Calculated properties

Mn₂BaSb₂ (I4/mmm) by rVV10 → cell volume per atom 27.3 A^3/atom
β-manganese monoboride by PET-OMATPES (a learned potential that was trained on r²SCAN), at its own relaxed structure and not DFT's → cell volume per atom 8.3 A^3/atom; vs measured: volume 8.58 Å³/atom (diffraction)
Pt (Fm-3m) by B3LYP → cell volume per atom 16.1 A^3/atom; vs measured: volume 15.08 Å³/atom (diffraction)
AuHf (P4/nmm) by revPBE → cell volume per atom 20.0 A^3/atom
orthorhombic holmium cobaltite by B3LYP → cell volume per atom 10.4 A^3/atom; vs measured: volume 10.27 Å³/atom (diffraction)
full-Heusler TiRu₂Si by MS2 → cell volume per atom 13.2 A^3/atom
tetragonal potassium dioxide (I4/mmm) by BLYP → cell volume per atom 18.3 A^3/atom; vs measured: volume 18.16 Å³/atom (diffraction)
NdScO3 (Pnma) by DFT (PBEsol) → cell volume per atom 12.8 A^3/atom; vs measured: volume 12.91 Å³/atom (diffraction)